DFT results

## tetragonal Au4Ti (I4/m)
optB88-vdW results
minimum optical phonon frequency ω_min at the Γ point (imaginary modes negative): 65.72 1/cm

## rhombohedral ordered Cd0.2Hg0.8S0.8Se0.2 (R3m)
PET-OMAD-S (machine-learned potential) results
formation energy: -0.26 eV per atom

## monoclinic ZnMgCd4Se5Te (Cm), -2% isotropic strain within the (001) plane
DFT (r2SCAN) results
cell volume per atom: 27.9 Å3/atom

## tetrataenite (FeNi), -1.5% [100] uniaxial strain
EAM (force field) results
minimum optical phonon frequency ω_min at the Γ point (imaginary modes negative): 365.3 1/cm

## γ-GaSe (R3m), -0.8% [11-20] uniaxial strain
BEEF-vdW results
cell volume per atom: 27.2 Å3/atom
measured: unstrained GaSe (P63/mmc): volume 24.13 Å³/atom (diffraction)

## monoclinic Zn2Cd3PbSe6 (Cm)
WC results
electron band mass: 0.26 m0

## trigonal InBaSiH (P3m1)
PET-OMAD-S (machine-learned potential) results
formation energy: -0.39 eV per atom

## B33 NiTi (Cmcm), -1% biaxial strain in the (001) plane
DFT (r2SCAN) results
minimum optical phonon frequency ω_min at the Γ point (imaginary modes negative): 157.9 1/cm

## cubic Rb2SCl6 (Fm-3m), +1% strain along the [111] axis, no transverse cell relaxation
DFT (r2SCAN) results
mean nearest-neighbour distance: 2.599 Å
shortest bond length from Rb to its first coordination sphere: 3.522 Å
d_max from Rb to its first coordination shell: 3.548 Å

## trigonal Cd2MgS3 (P3m1), -1% isotropic strain within the (0001) plane
DFT-PBEsol results
cell volume per atom: 23.7 Å3/atom

## Cs3RbTe2 (P-4m2), +1.5% biaxial strain in the (001) plane
r2SCAN+D3(BJ) results
static dielectric constant κ: 5.8

## CuAl (P4/mmm)
HSE03 results
remark: doubtful: this method may have relaxed the cell to another structure than the given one
minimum optical phonon frequency ω_min at the Γ point (imaginary modes negative): 223.2 1/cm

## hexagonal SnCuBa (P63/mmc)
hybrid DFT (HSE06) results
cell volume per atom: 30.8 Å3/atom

## monoclinic InK2Br5 (C2)
rMS-RPBEl results
hole eff. mass (directional harmonic avg.): 4.986 m0

## cubic Hf3Sb (Pm-3m)
DFT (LDA) results
density of states N(E) averaged over approximately EF ± 0.2 eV: 1.092 states/eV per atom
average vF: 3.520 10⁵ m/s

## tetragonal VZnAgO4 (I-4), -0.8% isotropic strain within the (100) plane
SevenNet-0 (machine-learned potential) results
minimum optical phonon frequency ω_min at the Γ point (imaginary modes negative): 51.40 1/cm

## tetragonal Pt4Nb (I4/m)
SevenNet-l3i5 (machine-learned potential) results
cell volume per atom: 16.0 Å3/atom

## Cs2PbSeSO8 (R3m)
DFT-PBEsol results
hole eff. mass (directional harmonic avg.): 3.119 m0
ω_max(Γ) of the simulation cell: 1113 1/cm

## cubic Pt (Fm-3m), +1% [001] uniaxial strain
HISS results
density of states N(E) averaged over approximately EF ± 0.2 eV: 1.309 states/eV per atom
average vF: 5.288 10⁵ m/s
strain energy: -0.620 meV/atom
uniaxial normal stress (compression negative): -0.277 GPa

## rhombohedral Cu5Ru (R32)
DFT (r2SCAN) results
formation energy: 0.21 eV per atom

## rhombohedral PdSr2Se (R-3m)
PET-OMat-S (machine-learned potential) results
isotropic shear modulus μ (Hill approximation): 19.77 GPa
Hill Young's modulus EH: 49.81 GPa
elastic stiffness constant C11: 59.13 GPa
elastic stiffness constant C12: 18.72 GPa
elastic stiffness constant C13: 24.40 GPa
elastic stiffness constant C33: 57.53 GPa

## tetragonal CdCuAgSiSe4 (I-4), +3.6% [110] uniaxial strain
hybrid DFT (HSE06) results
c-axis length: 11.16 Å
crystal density: 5.321 g cm⁻³
mean nearest-neighbour distance: 2.410 Å
shortest bond length from Cu to its first coordination sphere: 2.447 Å
d_max from Cu to its first coordination shell: 2.447 Å
average Poisson strain: -1.235 %

## CBrN (Pmmn)
HSE06+D3 results
computed bandgap energy: 6.49 eV

## rhombohedral Sc2MgO (R3m)
DFT-PBEsol results
cell volume per atom: 17.0 Å3/atom

## triclinic ordered Zn1.5Cd0.5GaPN4 (P1)
DFT (r2SCAN) results
remark: without LO-TO splitting
maximum zone-center phonon frequency (no LO-TO splitting): 947 1/cm

## anti-ThCr2Si2-type BiGd2O2, +1% strain along the [001] axis, no transverse cell relaxation
PBEsol+U results
density of states N(E) averaged over approximately EF ± 0.2 eV: 0.125 states/eV per atom
spin polarisation of the electronic states near the Fermi level: -0.81 %
maximum local spin moment: 6.856 μB

## orthorhombic Mn2V3TaTi4 (Amm2), +2% [100] uniaxial strain
BEEF-vdW results
cell volume per atom: 14.8 Å3/atom

## InSbSe2Te (Cm)
r2SCAN+D3(BJ) results
unit cell dimension a: 7.038 Å
b-axis lattice constant: 4.067 Å
c-axis length: 9.811 Å
crystal density: 6.174 g cm⁻³
mean nearest-neighbour distance: 2.832 Å
average bond length from Sb to its 6 closest atoms: 2.976 Å

## trigonal YCdRbF6 (P312)
DFT-PBEsol results
cell volume per atom: 19.9 Å3/atom

## Ga5AlSb4As2 (P3m1)
WC results
cell volume per atom: 27.1 Å3/atom

## tetragonal AlNiTa4 (I422)
DFT (r2SCAN) results
cell volume per atom: 16.3 Å3/atom

## TaWRu3Co3 (P4mm)
DFT (r2SCAN) results
crystal density: 13.54 g cm⁻³
mean nearest-neighbour distance: 2.585 Å
unit cell dimension a: 3.736 Å
c-axis length: 7.423 Å
average of the 12 shortest interatomic distances from the W site: 2.642 Å